Formula; Space group; Case; Method; Remark; Result; observed
monoclinic ordered Si₀.₇₅Ge₀.₂₅O₂; C2; -; r2SCAN; -; harmonic mean of the directional hole effective masses 2.380 m₀; -
orthorhombic BaVO₂S; Pmm2; [010] axis strained uniaxially by +2.25%; rev-vdW-DF2; -; "near-Fermi-level density of states (DOS, window half-width ≈ 0.2 eV) 0.456 states/eV per atom; spin polarization near EF 78.61 %; maximum site-projected spin moment 0.734 μB"; -
trigonal BaSb₂O₆; P3̄1m; biaxial ε∥ = +0.8%, (0001) plane; PBE; -; theoretical bandgap 2.87 eV; -
tetragonal Y₂Sc₂InN₅; I4mm; biaxial ε∥ = -1%, (001) plane; PW91; -; theoretical lowest direct band-gap energy E_dir 0.328 eV; -
monoclinic ordered Si₀.₅Ge₀.₅; Cm; -; PBE; -; volume per atom 21.9 Å³ per atom; -
cubic SrB₆; Pm3̄m; under uniaxial strain of -2.4% in the [110] direction, other dimensions fixed; vdW-DF-C09; without LO-TO splitting; top zone-centre optical mode 1296 cm^-1; -
Pt2Cu3Al5; P4/mmm; +1.5% biaxial strain in the (001) plane, other dimensions held; PBE; doubtful; near-Fermi-level density of states (DOS, window half-width ≈ 0.2 eV) 0.325 states/eV per atom; -
SbTaO4; Cmmm; -; PBE; -; electron band mass 0.41 m₀; -
hexagonal Ni₂Ge; P6₃/mmc; P = 10 GPa; PET-MAD-S 1.6 (machine-learned potential); -; volume per atom 10.9 Å³ per atom; -
Ta2O5; I4/mmm; -; HSE06@PBE; -; theoretical lowest direct band-gap energy E_dir 3.482 eV; Ta2O5 (Amm2): band gap 4.0 eV (powder, diffuse reflectance)
t-ZrO₂; -; P = 8 GPa; PBEsol; doubtful; volume per atom 10.6 Å³ per atom; ZrO2 (P42/nmc) at ambient pressure: volume 11.13 Å³/atom (diffraction)
tetragonal Sr₂NbWO₆; P4/m; P = 12 GPa; PET-OMAD-S (machine-learned potential); -; volume per atom 12.0 Å³ per atom; -
InAlN2; I-42d; -; MACE-MPA-0 (machine-learned potential); -; total energy with respect to the P3m1 structure -84.80 meV atom⁻¹; -
orthorhombic ordered Ge₀.₈Si₀.₂; Imma; -2.25% (010) biaxial strain, out-of-plane dimension fixed; PBE; doubtful: it includes the strain energy of another functional's geometry; strain energy 33.21 meV atom⁻¹; -
trigonal CoAgSn₂; P3̄m1; -; PBE; -; "elastic stiffness coefficient c13 56.63 GPa; elastic stiffness coefficient c33 130.2 GPa; elastic stiffness coefficient c44 41.24 GPa; νH 0.322; polycrystalline longitudinal sound velocity 3.853 km/s; aggregate shear-wave velocity VS 1.974 km/s"; -
monoclinic ordered Ta₁.₅Nb₁.₅CN₂; Pm; biaxial ε∥ = -1.5%, (010) plane; PET-OMat-S (machine-learned potential); -; "strain energy 10.40 meV atom⁻¹; direction-averaged in-plane stress σip (positive for tension) -9.436 GPa"; -